Formula & Space group & Theory & Remark & Bulk elastic modulus [GPa] & experimental value \\
\hline
ordered Sn$_{0.0625}$Si$_{0.4375}$Ge$_{0.5}$ & #115 & PW91 & - & 70 & - \\
CsRbZrF$_6$ & #156 & PET-MAD-S 1.6 (machine-learned potential) & - & 27 & - \\
Ba$_2$ZrPbO$_6$ & #123 & MACE-MPA-0 (machine-learned potential) & - & 124 & - \\
Pt$_3$Zn$_3$Al$_2$ & #160 & PET-OMAD-S (machine-learned potential) & - & 113 & - \\
WTiO$_4$ & #65 & PET-MAD-S 1.6 (machine-learned potential) & - & 241 & - \\
TeGeO4 & Cmmm & SevenNet-0 (machine-learned potential) & - & 170 & - \\
Pd & Fm-3m & EAM (force field) & - & 195 & bulk modulus 184 GPa (fcc) \\
SiCO$_4$ & #3 & SevenNet-0 (machine-learned potential) & - & 90 & - \\
HfNbO4 & P21/m & SevenNet-l3i5 (machine-learned potential) & doubtful: it relaxed to a cell whose proportions differ from the given one's by over 8% & 154 & - \\
FePtCoNi & #47 & SevenNet-0 (machine-learned potential) & - & 110 & - \\
YAg & #63 & PET-MAD-S 1.6 (machine-learned potential) & - & 63 & YAg (Pm-3m): bulk modulus 70.1 GPa (single crystal, from measured single-crystal elastic constants) \\
willemite-II Si$_3$N$_4$ & #220 & SevenNet-l3i5 (machine-learned potential) & - & 251 & Si3N4 (β, P63/m): bulk modulus 234 GPa \\